Simulation summary

tetragonal Mg3Pt12Ta [P4/mmm, #123] / r2SCAN meta-GGA / calculated Eg: 0.00 eV
YO [P4/nmm] / r²SCAN+rVV10 / calculated Eg: 0.00 eV
orthorhombic O11Ta4Tl2 [C2221, #20] / r2SCAN meta-GGA / calculated Eg: 2.27 eV
cubic Mg15S16Zn [Im-3m, #229] / DD-r²SCANH with spin-orbit coupling / calculated Eg: 3.84 eV
orthorhombic BrO7Ta3 [Cmcm, #63] / DD-r²SCANH with spin-orbit coupling / calculated Eg: 3.74 eV
orthorhombic GeMgN2 / HSE06 hybrid DFT / calculated Eg: 4.18 eV; vs experiment: GeMgN2 (Pna21): band gap 4.28 eV (film, optical transmittance)
monoclinic Cd7ClHOS6Se2Zn2 [P21/m, #11] / DD-r²SCANH with spin-orbit coupling / calculated Eg: 2.79 eV
BaTa6O16 [Amm2] / HSE06 hybrid DFT / calculated Eg: 3.77 eV